- (100) Fe3Co surface [No. 51], 7.9 Å slab: LDA work function Φ 4.85 eV
- Ge [No. 164], V(Ge)⁰ defect, relative to the pure elements, supercell of 36 atoms: PET-OMat-S (machine-learned potential) formation energy E_f 2.49 eV [measured: Ge (Fd-3m): vacancy formation energy 192.9 kJ/mol]
- Y2Sc2AlIn3N8 [P2]: PET-OMAD-S (machine-learned potential) highest phonon frequency at q = 0 for the cell used in the calculation 659.5 1/cm
- γ-InSe: HSE06@PBE calculated lowest direct band-gap energy E_dir 0.850 eV [measured: smallest direct gap 1.35 eV (rhombohedral)]
- SnP3 [R-3m], (10-11) surface, 16.3 Å film: PBEsol work function Φ 4.54 eV
- ZrWSe2Te2 [No. 156]: rev-vdW-DF2 DOS within ~0.4 eV of E_F 0.459 states/eV per atom
- O3-NaRhO2 [R-3m], Mg substituting for Na, under -3% of biaxial strain in the (0001) plane, 25% Mg: LAK cell spin magnetic moment 1 μ_B, maximum local spin moment 0.841 μ_B
- Al4N3P [No. 6], V(Al)⁰ defect (site 4 of 4), +1.5% biaxial strain in the (001) plane of the ordered structure, 32-atom supercell: MS2 cell spin magnetic moment 1 μ_B, maximum local spin moment 0.213 μ_B
- (010) Zn2SSe surface [No. 8], 9.7 Å slab: HSE06@PBE ionization energy 6.57 eV
- (100) SnPb2CGe2 surface [No. 119], 8.3 Å slab: PBE work function Φ 4.32 eV
- Sr4Bi2O [I4/mmm], (100) surface, 10.1 Å film: PBE surface energy γ 0.65 J/m²
- RbAlO2 [Pna21]: PBE+D3(BJ) mean atomic volume 15.8 Å³/atom [measured: RbAlO2 (Fd-3m): volume 15.47 Å³/atom (diffraction)]
- InGa2P2Sb [No. 119], V(Ga)⁰ defect, 30-atom simulation cell: PBEsol mean outward NN displacement Δr around the defect -0.298 angstrom, maximum host-atom displacement Δr_max 0.523 angstrom
- (010) GaAl2PAs2 surface [No. 44], 18.0 Å slab: HSE06@PBE calculated E_g 1.69 eV
- β-Ge3N4 [P63/m], S substituting for N (site 2 of 2), 1 in 16: PBE (remark: doubtful) substitution energy E_sub 2.30 eV
- nevskite (BiSe) [No. 164], Cl(Se) defect (site 1 of 3), site fraction 1/18: r²SCAN+D3(BJ) substitution energy E_sub -0.02 eV
- Pb5Se3Te2 [No. 12], Pb(Te)⁰ defect, 30-atom simulation cell: PBEsol mean outward NN displacement Δr around the defect -0.019 angstrom, maximum host-atom displacement Δr_max 0.061 angstrom
- (11-20) GaSe surface [No. 194], 7.7 Å slab: PBE (remark: doubtful: the cells may differ in a second way, such as a distortion that only some of them made, so their differences needn't come from the stated change) ionization energy 4.97 eV [measured: GaSe (phase not stated): ionisation energy 5.4 eV]
- MgZn2Te3 [No. 156], O(i)⁰ defect, 24-atom simulation cell: PBE calculated largest spacing between adjacent energy levels near the Fermi level 1.294 eV, calculated ε(lowest unoccupied) − ε(highest occupied) 1.294 eV
- ZnCdSi2O6 [No. 8]: MACE-MPA-0 (machine-learned potential) bulk modulus K 171 GPa
- MoVS4 [No. 187], Cl(S) defect (next to 3 Mo), site fraction 1/16: PBE+D3(BJ) DOS within ~0.4 eV of E_F 0.416 states/eV per atom, DOS spin polarization near E_F -8.30 %, cell spin magnetic moment 1.258 μ_B, maximum local spin moment 0.252 μ_B
- (100) MgZn5O6 surface [No. 5], 9.7 Å slab: PBE+D3(BJ) (remark: doubtful: it includes the strain energy of another functional's geometry) surface energy γ 1.27 J/m²
- HfPtSSe3 [Cm], sheet, 2 layers: PBE+D3(BJ) CBM effective mass 0.40 mₑ
- zinc-blende ZnS [F-43m], (110) surface, 3.8 Å film: PBEsol ionization energy 6.08 eV [measured: ionisation energy 7.5 eV ((110) face, photoemission)]